Simulation summary

With HSE06@PBE, we obtain for SnSiGe4N8 (Pm) a calculated band gap of 3.30 eV. Calculations on a F substitutional on O (site 2 of 4) in MgZnW2O8 (P2) (1 of 16 replaced) with DFT-PBE yield a substitution energy of 0.41 eV. With DFT (LDA), we obtain for Li9P2N (R-3m) (remark: doubtful: it includes the strain energy of another functional's geometry) an energy of mixing from Li3N and Li3P in the P6/mmm structure of 40.98 meV/atom. With DFT-PBE, we obtain for CsCl-type LiHg (Pm-3m) a volume of 18.6 Å³/atom. In experiments on it, the volume is 17.76 Å³/atom (diffraction).